At the HSEsol level, C15 TaV2 (Fd-3m) shows a formation energy of -0.16 eV per atom.
At the r2SCANh level, Cs2MgSn3Se8 (P212121) shows a formation energy of -0.92 eV per atom.
As measured, Sc5Ga3 (P63/mcm) has a formation enthalpy of -475 kJ/mol (give or take 0.021, by high-temperature direct synthesis calorimetry). According to revPBE+D3, Sc5Ga3 (P63/mcm) has a formation energy of -0.57 eV per atom.
According to PBE+D3, 3R-CuLaO2 has a formation energy of -2.28 eV per atom.
According to r2SCAN+D3, Sc5Ge3 (P6_3/mcm) has a formation energy of -0.95 eV per atom.
According to vdW-DF3-opt2, RbPSe6 (Pca21) has a formation energy of -0.33 eV per atom.
At the HSE06+D3 level, GaDy4SbS9 (Aea2) shows a formation energy of -1.84 eV per atom.
Experimentally, VNaO3 (C2/c) has a formation enthalpy of -2.47 eV/atom (monoclinic, 298 K). At the PBE level, α-VNaO3 (C2/c) shows a formation energy of -2.33 eV per atom.